Al2AsBi (space group P-4m2, tetragonal) by DFT-PBEsol => Hill shear modulus 28.84 GPa, VRH Young's modulus 73.49 GPa, elastic stiffness constant C11 100.9 GPa, elastic stiffness constant C12 22.24 GPa, elastic stiffness constant C13 40.30 GPa, elastic stiffness constant C33 80.27 GPa
Be2BiI (space group P3m1, trigonal) by PBE+D3(BJ) (remark: doubtful) => Hill shear modulus 13.03 GPa, VRH Young's modulus 32.93 GPa, elastic stiffness constant C11 68.30 GPa, elastic stiffness constant C12 49.05 GPa, elastic stiffness constant C13 -1.23 GPa, elastic stiffness constant C33 27.08 GPa
Tl2As2SnS6 (space group P-3, trigonal) by PET-MAD-S 1.6 (machine-learned potential) => Hill shear modulus 14.65 GPa, VRH Young's modulus 37.79 GPa, elastic stiffness constant C11 75.68 GPa, elastic stiffness constant C12 34.31 GPa, elastic stiffness constant C13 13.48 GPa, elastic stiffness constant C33 31.58 GPa
CrTi6C4Zr (space group P-6m2, hexagonal) by PET-OMat-S (machine-learned potential) => Hill shear modulus 44.51 GPa, VRH Young's modulus 121.7 GPa, elastic stiffness constant C11 247.4 GPa, elastic stiffness constant C12 172.2 GPa, elastic stiffness constant C13 85.91 GPa, elastic stiffness constant C33 219.6 GPa
FeCo2Ni (space group P4/mmm, tetragonal) by MACE-MPA-0 (machine-learned potential) => Hill shear modulus 78.97 GPa, VRH Young's modulus 205.9 GPa, elastic stiffness constant C11 241.3 GPa, elastic stiffness constant C12 154.2 GPa, elastic stiffness constant C13 143.8 GPa, elastic stiffness constant C33 211.7 GPa
aluminum tantalate (space group Cmmm, orthorhombic) by MACE-MPA-0 (machine-learned potential) => Hill shear modulus 111.2 GPa, VRH Young's modulus 282.0 GPa, Poisson's ratio (Hill) 0.268, longitudinal sound speed in the polycrystalline material 7.033 km/s, transverse sound velocity v_t of the polycrystalline aggregate 3.961 km/s, θ_D^el 597.0 K
LuSc2N3 (space group Immm, orthorhombic) by DFT-PBE => Hill shear modulus 148.0 GPa, VRH Young's modulus 351.5 GPa, Poisson's ratio (Hill) 0.188, longitudinal sound speed in the polycrystalline material 7.441 km/s, transverse sound velocity v_t of the polycrystalline aggregate 4.614 km/s, θ_D^el 657.6 K
Pb3HfZr2O9 (space group P3m1, trigonal) by SevenNet-l3i5 (machine-learned potential) => Hill shear modulus 49.46 GPa, VRH Young's modulus 129.9 GPa, elastic stiffness constant C11 210.9 GPa, elastic stiffness constant C12 88.32 GPa, elastic stiffness constant C13 71.49 GPa, elastic stiffness constant C33 170.7 GPa
MgS2 (space group R-3m, rhombohedral) by SevenNet-l3i5 (machine-learned potential) => Hill shear modulus 10.98 GPa, VRH Young's modulus 30.87 GPa, Poisson's ratio (Hill) 0.405, longitudinal sound speed in the polycrystalline material 5.436 km/s, transverse sound velocity v_t of the polycrystalline aggregate 2.170 km/s, θ_D^el 265.3 K
orthorhombic thallium iodide by r²SCAN+rVV10 => Hill shear modulus 8.19 GPa, VRH Young's modulus 21.43 GPa, Poisson's ratio (Hill) 0.307
TaMo2ReS8 (space group Pmm2, orthorhombic) by PET-MAD-S 1.6+D3(BJ) (machine-learned potential) => Hill shear modulus 41.57 GPa, VRH Young's modulus 100.6 GPa, Poisson's ratio (Hill) 0.210
B3 aluminum antimonide, on the lattice of GaSb by MACE-MPA-0 (machine-learned potential) => Hill shear modulus 25.05 GPa, VRH Young's modulus 65.16 GPa, elastic stiffness constant C11 77.09 GPa, elastic stiffness constant C12 43.19 GPa, elastic stiffness constant C44 32.55 GPa, Poisson's ratio (Hill) 0.301 [expt.: unstrained AlSb (F-43m): shear modulus 33 GPa (polycrystal, 298 K), Poisson's ratio 0.268 (isotropic average of measured elastic constants); unstrained AlSb (ZnS type, F-43m): C11 89.4 GPa (single crystal, adiabatic); unstrained AlSb (sphalerite, F-43m): C12 44.29 GPa (300 K, ultrasonic wave propagation), C44 41.55 GPa (300 K, ultrasonic wave propagation); unstrained AlSb (zincblende, F-43m): Young's modulus 79.4 GPa (isotropic polycrystal average)]